formula; symmetry; system; theory; remark; result; observed
NbTl2RbSe4; I-42m; at 3 GPa; TM; -; calculated smallest direct gap 1.539 eV; -
alpha-V2O5; -; +1.5% biaxial strain in the (100) plane; HSE06 hybrid DFT; -; calculated smallest direct gap 3.769 eV; unstrained V2O5 (Pmmn): smallest direct gap 2.3 eV (powder, diffuse reflectance)
PbSi4C5; I-4; -; r2SCAN meta-GGA; -; calculated smallest direct gap 2.785 eV; -
Zn3Pb2S2Te3; R3m; -; GGA-PBEsol; -; calculated smallest direct gap 0.409 eV; -
Ga2BeSiN4; I-42m; on the lattice of BeAl2SiN4; GGA-PBEsol; -; calculated smallest direct gap 3.660 eV; -
RbMgSbI6; P312; -; DD-r2SCANH; -; calculated smallest direct gap 3.982 eV; -
AlGaS3; R3c; -; r2SCAN meta-GGA; -; calculated smallest direct gap 2.213 eV; -
Ga5CuTe8; P-42m; -; HSE06 hybrid DFT; -; calculated smallest direct gap 1.090 eV; -
KHS; P21/m; -; Hartree-Fock; -; calculated smallest direct gap 10.89 eV; -
HfZrPtS6; P3m1; -; HSE06+D3(BJ); -; calculated smallest direct gap 1.872 eV; -
InAgMg2Se4; I-42m; +1.5% biaxial strain in the (100) plane, other dimensions held; HSE06 hybrid DFT; -; "calculated smallest direct gap 2.075 eV; energy relative to the unstrained cell 3.809 meV/atom; mean in-plane stress, positive in tension 1.442 GPa"; -
KMgCuS2; P2/c; at 4.5 GPa; HISS; -; calculated smallest direct gap 3.687 eV; -
BiCsF4; P4/mmm; -; HSE06 hybrid DFT; -; calculated smallest direct gap 6.274 eV; -
Zn5CdTe6; R3m; -; DD-RSH-CAM; -; calculated smallest direct gap 2.199 eV; -
Ga4SrO7; C2/c; +1.6% uniaxial strain along [001], other dimensions held; HSE06 hybrid DFT; -; "calculated smallest direct gap 4.320 eV; energy relative to the unstrained cell 2.109 meV/atom; uniaxial stress, positive in tension 2.926 GPa"; -
2H-SnS2; P-3m1; -; HSE06+D3(BJ); -; calculated smallest direct gap 2.782 eV; smallest direct gap 2.88 eV (CdI2 type (C6), direct transition, optical absorption)
In2SbAsS6; Pmn21; -; GGA-PBEsol; -; calculated smallest direct gap 1.287 eV; -
Ga4InP3Sb2; R3m; +3% biaxial strain in the (0001) plane, other dimensions held; r2SCAN50; -; "calculated smallest direct gap 2.133 eV; energy relative to the unstrained cell 24.70 meV/atom; mean in-plane stress, positive in tension 5.111 GPa"; -
Cs2GeP2; Ibam; -; GGA-PBEsol; -; calculated smallest direct gap 1.564 eV; -
MgZn2S2Se; I-4m2; +1.5% shear strain between [110] and [001]; TASK; -; calculated smallest direct gap 3.675 eV; -
KIF2; P63/mmc; -; PBEsol+D3(BJ); -; calculated smallest direct gap 1.343 eV; -
LiScIrSb; F-43m; -; HSEsol; -; calculated smallest direct gap 1.472 eV; -
BeZn2STe2; P63mc; -; HSE06 hybrid DFT; -; calculated smallest direct gap 1.514 eV; -
Cd2GeSe4; I-42m; +1.6% biaxial strain in the (001) plane; HSE06 hybrid DFT; -; calculated smallest direct gap 2.367 eV; -
LiIn2SbTe2; I-4m2; +1.5% biaxial strain in the (110) plane; RS-DDH; -; calculated smallest direct gap 1.017 eV; -
Ga2Al2As3Bi; Fmm2; -; r2SCAN0; -; calculated smallest direct gap 1.903 eV; -
KN3; P4/mmm; -; r2SCAN meta-GGA; -; calculated smallest direct gap 4.050 eV; -
InAg2BS4; I-4; -; QSGW; -; calculated smallest direct gap 2.889 eV; -
AlLiRb2F6; P-3m1; -; DD-r2SCANH+SOC; -; calculated smallest direct gap 13.25 eV; -
Pb2HgMgP4; I-4; -; r2SCANh; -; calculated smallest direct gap 0.313 eV; -
SnCsFBr2; P21/m; at 3 GPa; GGA-PBEsol; -; calculated smallest direct gap 2.716 eV; -
chalcopyrite CuGaTe2; I-42d; +1.5% uniaxial strain along [001]; rVV10; doubtful: the result may owe much to the strain of another method's geometry; calculated smallest direct gap 0.210 eV; unstrained CuGaTe2 (chalcopyrite, I-42d): band gap 1.23 eV